Simulation summary

Task: estimate the r2SCAN result for Na3P11 in Pbcn.
Answer: net magnetization 0.00 Bohr magnetons per atom

Task: estimate the PBE result for CuLa4LiO8 in Cmmm.
Answer: E_f -2.76 eV per atom

Q: What does r2SCAN give for filled Re3B-type V3PN?
A: The volume is 11.0 A^3/atom.

Q: What does r2SCAN give for Be3SrLiF9 in R3?
A: The mass density is 2.75 g/cm^3, the energy relative to competing phases is 47 meV per atom and the atomisation energy per atom is 5.21 eV per atom.

Q: What does r2SCAN give for Pb4TlNa3 in I4122?
A: The E_f is -0.17 eV per atom.

Task: estimate the r²SCAN+rVV10 result for Zr2N in P42/mnm.
Answer: volume 16.0 A^3/atom

Q: What does rev-vdW-DF2 give for NaAsSe2 in Cc?
A: The volume is 26.0 A^3/atom.
As measured, NaAsSe2 (Pc) has a volume of 25.47 Å³/atom (100 K, diffraction).

Q: What does PBEsol give for Ba2ClF3 in P4/nmm?
A: The E_f is -3.62 eV per atom.

Q: What does r2SCAN give for Ta2NaKO6 in R-3?
A: The bulk modulus B is 86 GPa.

Q: What does r²SCANh give for Zn2CaN2 in P-3m1?
A: The net magnetization is 0.00 Bohr magnetons per atom.

Task: estimate the PBEsol+DMFT at 600 K with a fixed double counting result for AlFe2B2 MAB phase.
Answer: relative DMFT spectral weight of the magnetic ions at the poorer gap edge (taken as 0 for no gap or a gap set by a wide band) 0.0 %

Task: estimate the r2SCAN result for zinc-blende ZnSe in F-43m.
Answer: high-frequency dielectric constant ε∞ (r2SCAN) 6.41
Measurements on it find an electronic permittivity of 5.7.

Q: What does PBE give for In3Ir3Si4 in Im-3m?
A: The volume is 17.8 A^3/atom.

Q: What does r2SCAN give for NaScTi2O6 in Pmc21?
A: The E_f is -3.28 eV per atom.

Task: estimate the r2SCAN result for VMg3O4 in R-3m.
Answer: mean linear thermal expansion coefficient at 300 K within the full quasi-harmonic approximation (r2SCAN) 9.7 ppm/°C and degree of cancellation of the positive thermal expansivity contribution by negative-γ phonon modes at T = 300 K (r2SCAN meta-GGA) 0.0 %

Q: What does r²SCANh give for Li5SbO5 in C2/m?
A: The volume is 9.6 A^3/atom.
Experiment gives Li5SbO5 (C2/m) a volume of 9.64 Å³/atom (diffraction).

Q: What does r²SCAN+rVV10 give for Cu3AgS5 in R3m?
A: The net magnetization is 0.00 Bohr magnetons per atom.

Q: What does PBEsol give for EuScO3 in R3c?
A: The ΔE(f → empty bands) in the Hubbard-I limit is 8.1 eV.

Q: What does r²SCAN+U give for LiCoP2O7 in P1?
A: The mass density is 3.49 g/cm^3 and the energy relative to competing phases is 9 meV per atom.

Q: What does r²SCAN+rVV10 give for Cu2BaP4 in I4/mmm?
A: The E_f is -0.55 eV per atom.

Task: estimate the r2SCAN result for GaRhMn6 in P4/mmm.
Answer: net magnetization 0.04 Bohr magnetons per atom

Q: What does r2SCAN give for Cu2BaSe2 in I4/mmm (spin polarisation off)?
A: The mass density is 6.52 g/cm^3 and the atomisation energy per atom is 4.00 eV per atom.

Task: estimate the a study of an altermagnet's splitting in HSE06 (with r²SCAN's k-mesh correction) result for Li3MnAgAs2 in I212121 (remark: from a coarse k-mesh).
Answer: average altermagnetic spin splitting (HSE06) 0.044 eV

Task: estimate the PBE+U linear response, mean field result for Co4ZnO5 in I-4m2 (transition: Néel).
Answer: mean-field T_N from linear-response exchange constants 153 K

Q: What does PBE+U give for VFeF8 in P21?
A: The calculated minimum vertical gap between the valence and conduction bands is 2.81 eV.

Task: estimate the PBE result for HgTm in Pm-3m.
Answer: volume 24.8 A^3/atom
In experiments on HgTm (Pm-3m), the volume is 23.96 Å³/atom (diffraction).

Task: estimate the r2SCAN result for Ce3Si2B12 in Cmmm.
Answer: volume 11.8 A^3/atom

Q: What does G0W0@r²SCAN give for CaO2 in Pna21 (start: r²SCAN)?
A: The min. Eg^dir (G0W0, r2SCAN start) is 7.04 eV and the lowest direct bandgap relative to the fundamental bandgap (one-shot GW from r2SCAN) is 0.00 eV.

Task: estimate the r²SCAN+rVV10 result for Bi8Te9 in R-3m.
Answer: volume 35.0 A^3/atom
When Bi8Te9 (R-3m) is measured, the volume is 34.02 Å³/atom (diffraction).

Q: What does r2SCAN give for Pb2Hf3C2 in R-3m (spin polarisation off)?
A: The mass density is 12.38 g/cm^3, the atomisation energy per atom is 6.37 eV per atom and the electronic density of states at the Fermi level N(EF) is 0.449 per eV per atom.

Task: estimate the r2SCAN result for Pd2KAs2 in I4/mmm.
Answer: E_f -0.48 eV per atom

Task: estimate the r2SCAN result for MnLi2O2 in P42/nmc.
Answer: min(E_non-FM) − EFM -175 meV per magnetic atom